Computed values

- 1T-vanadium(II) chloride: PBEsol ΔHf -1.22 eV/atom [measured: formation enthalpy = -452 kJ/mol (298 K)]
- antimony tetroxide (Pna2₁): r²SCAN+D3 ΔHf -1.54 eV/atom [measured: formation enthalpy = -907.5 kJ/mol for Sb2O4 (cervantite, 298.15 K)]
- Cl5 Hg7 In1 S6 (P1̄): B3LYP (remark: it relaxed far from the starting structure) ΔHf -0.47 eV/atom
- rocksalt magnesium oxide: BLYP ΔHf -2.88 eV/atom [measured: formation enthalpy = -601.7 kJ/mol (periclase, 298 K, coarse crystals)]
- hexagonal tantalum diboride: r²SCAN0 ΔHf -0.74 eV/atom [measured: formation enthalpy = -209.3 kJ/mol (hexagonal)]
- Rh2S3 (Pbcn): vdW-DF2 ΔHf -0.49 eV/atom [measured: formation enthalpy = -262.47 kJ/mol (298 K)]
- Mo3 O8 Zn2 (P6₃mc): r²SCAN+D4 ΔHf -2.04 eV/atom
- rock-salt LaSb (Fm-3m): AM05 ΔHf -1.24 eV/atom [measured: formation enthalpy = -261.1 kJ/mol (300 K, direct-reaction isoperibol calorimetry)]
- C14 YOs₂: B3LYP ΔHf -0.44 eV/atom [measured: formation enthalpy = -74.4 kJ/mol (powder, direct synthesis calorimetry at 1473 K)]
- gadolinium nitride (Fm3̄m): revPBE ΔHf -1.42 eV/atom [measured: formation enthalpy = -331 kJ/mol, or -1.72 eV/atom (rock salt)]
- δ-yttrium sulfide: LDA ΔHf -2.20 eV/atom [measured: formation enthalpy = -1180 kJ/mol (298 K)]
- α-molybdenum trioxide (Pnma): B3LYP (remark: it relaxed far from the starting structure) ΔHf -2.05 eV/atom [measured: formation enthalpy = -745 kJ/mol (orthorhombic, 298 K)]
- pyrite-type rhodium diselenide: OFR2 ΔHf -0.46 eV/atom
- AlB2-type niobium diboride: PET-OMATPES (a learned potential that was trained on r²SCAN), at its own relaxed structure and not DFT's ΔHf -0.71 eV/atom [measured: formation enthalpy = -251.2 kJ/mol (298 K)]
- B4 Cr3 (Immm): rev-vdW-DF2 ΔHf -0.46 eV/atom [measured: formation enthalpy = -281.2 kJ/mol (orthorhombic, 298 K)]
- monoclinic zinc tungstate: HSE06+D3 ΔHf -1.94 eV/atom [measured: formation enthalpy = -1231 kJ/mol, or -2.126 eV/atom (298 K, Kubaschewski's thermochemical tables)]
- red bronze KMo₃O₉ (C2/m): r²SCAN+D4 ΔHf -2.18 eV/atom
- UB4 (P4/mbm): HSE06+D3 ΔHf -0.62 eV/atom [measured: formation enthalpy = -245.6 kJ/mol (tetragonal, 298 K)]
- B1 In2 O12 P3 (P6₃/m): BEEF-vdW ΔHf -2.09 eV/atom
- Hf3Ge2 (P4/mbm): PET-MAD (a learned potential that was trained on r²SCAN), at its own relaxed structure and not DFT's ΔHf -0.75 eV/atom
- K3Ta2AsS11 (Cc): r²SCAN+D4 ΔHf -0.98 eV/atom
- Heusler Cu₂NiSn: revPBE+D3 ΔHf 0.02 eV/atom [measured: Cu2NiSn (alloy, Fm-3m): formation enthalpy = -56.39 kJ/mol (298 K, tin solution drop calorimetry)]
- C15 LuFe2 (Fd-3m): PBE ΔHf -0.15 eV/atom
- In6S7 (P21/m): SCAN ΔHf -0.68 eV/atom
- α-ThSi2-type lanthanum disilicide: r²SCAN+D3 ΔHf -0.73 eV/atom [measured: formation enthalpy = -44.4 kcal/mol (298 K)]
- osmium sesquisilicide (Pbcn): PBEsol ΔHf -0.50 eV/atom [measured: formation enthalpy = -49.5 kcal/mol, or -0.429 eV/atom (298 K)]
- gamma-germanium nitride (Fd3̄m): r²SCAN+D4 ΔHf -0.14 eV/atom [measured: Ge3N4 (phase not stated): formation enthalpy = -15.7 kcal/mol (298 K)]
- alpha-sodium molybdate: r2SCAN ΔHf -2.24 eV/atom [measured: formation enthalpy = -368 kcal/mol, or -2.28 eV/atom (298 K)]
- CoPS3 (C2/m): B3LYP (remark: it relaxed far from the starting structure) ΔHf -0.46 eV/atom
- α-TiPt: rVV10 ΔHf -0.89 eV/atom
- Si2ON2 (Cmc21): LAK ΔHf -1.79 eV/atom [measured: formation enthalpy = -925 kJ/mol (sinoite, 298.15 K)]
- C6 Cr23 (Fm3̄m): HSE06 ΔHf 0.19 eV/atom [measured: formation enthalpy = -87.2 kcal/mol, or -0.13 eV/atom (298 K)]